compound; space group; case; measured; method; V/N [Å³ per atom]
LaNiGa3; I4mm; -; -; SOGGA; 18
AuMoZr₂; Fm-3m; +3% (001) biaxial strain; -; DFT (PBEsol); 19
CaGaLaSi; Amm2; -; -; PET-OMat-S (machine-learned potential); 26
Mg₂Pb₅Se₂Te₅; R3m; -; -; r2SCAN meta-GGA; 40
Al₃Cu₄Hf; P4/mmm; -; -; PET-OMat-S (machine-learned potential); 14
In4PN2Sb; P-4m2; -; -; r2SCAN meta-GGA; 22
rock-salt titanium carbide; -; -; volume = 10.13 Å³/atom (diffraction); WC; 10
Al₂As₃In₃Sb₂; R3m; uniaxially strained by -2% along [1-100]; -; PET-MAD-S 1.6 (machine-learned potential); 28
Au₂GaNi; P4/mmm; -; -; r2SCAN meta-GGA; 15
Al₄NbTi₃; C2/m; -; -; HISS; 16
CaNPZn; P4/nmm; -; -; DFT-LDA; 15
CaLuMgO₆W; Cm; -; -; HSE06 hybrid DFT; 12
rhombohedral vanadium sesquioxide; -; -3.6% (10-10) biaxial strain; unstrained V2O3 (R-3c): volume = 9.88 Å³/atom (diffraction); r2SCAN meta-GGA; 10
AgAuSn4Bi6; P1; -; -; DFT (PBEsol); 37
HfSiZr; P4/nmm; -; -; r2SCAN+rVV10; 19
MgZn3Zr4Rh4; I4mm; -; -; HSE06 hybrid DFT; 17
AgLaYZn; F-43m; -; -; mBEEF; 25
Ga₂MgP₄Si; I-42m; -; -; DFT (PBEsol); 20
Cd5MgS4Te2; P3m1; -; -; r2SCAN meta-GGA; 28
anti-ReO3 copper nitride; -; +2.4% (110) biaxial strain; unstrained Cu3N (Pm-3m): volume = 13.87 Å³/atom (diffraction); PBEsol+U; 14
orthorhombic platinum silicide; -; uniaxially strained by +2% along [001]; unstrained PtSi (Pnma): volume = 14.95 Å³/atom (diffraction); mBEEF; 15
Al₂La₂Te; R-3m; -; -; DFT (PBEsol); 28
CSi₇; P-4m2; -2.4% (110) biaxial strain; -; mBEEF; 17
B₂Br₅Cl; Pm; at 8 GPa; -; HSE06+D3; 21